Calculated properties

[PET-OMat-S (machine-learned potential)] BiNaS2 (space group R3m): bulk modulus = 39 GPa
[B1WC] HgTe (space group F-43m), -2% biaxial strain in the (110) plane (remark: doubtful: the k-mesh, or the interpolation on it, may be too coarse): calculated smallest direct gap = 0.341 eV [experiment: unstrained HgTe (F-43m): band gap 0 eV (a semimetal, at an unstated temperature)]
[SCAN] Ag4AuNi (space group P4/mmm): density of states N(E) averaged over approximately E_F ± 0.2 eV = 0.497 states/eV per atom
[HSE06] AlO3Sb (space group R3m): mean atomic volume = 11 Å^3/atom
[BEEF-vdW] CoCuPt2 (space group P4/mmm) (remark: without LO-TO splitting): maximum zone-center phonon frequency (no LO-TO splitting) = 237 cm-1
[PET-OMat-S (machine-learned potential)] CuInSnSe4 (space group Imma): mean atomic volume = 25 Å^3/atom
[LDA] Ag7Ge (space group Fm-3m), on the lattice of Pd7Ge: density of states N(E) averaged over approximately E_F ± 0.2 eV = 0.251 states/eV per atom
[PBEsol] Ca2LaInSi (space group I4mm), -1.5% biaxial strain in the (001) plane, other dimensions held: calculated band gap E_g = 0.0 eV
[SevenNet-0 (machine-learned potential)] CoRhScSi2 (space group C2): mean atomic volume = 15 Å^3/atom
[vdW-DF2] HgPb3S6Sn2 (space group C2/m): mean atomic volume = 28 Å^3/atom
[HSE03] ordered AlP0.8Sb0.2 (space group R3m), -0.75% strain applied along the [0001] axis: calculated smallest direct gap = 1.262 eV
[SevenNet-0 (machine-learned potential)] Ag3Sb2Y (space group P-3m1): E_f = -0.3 eV/atom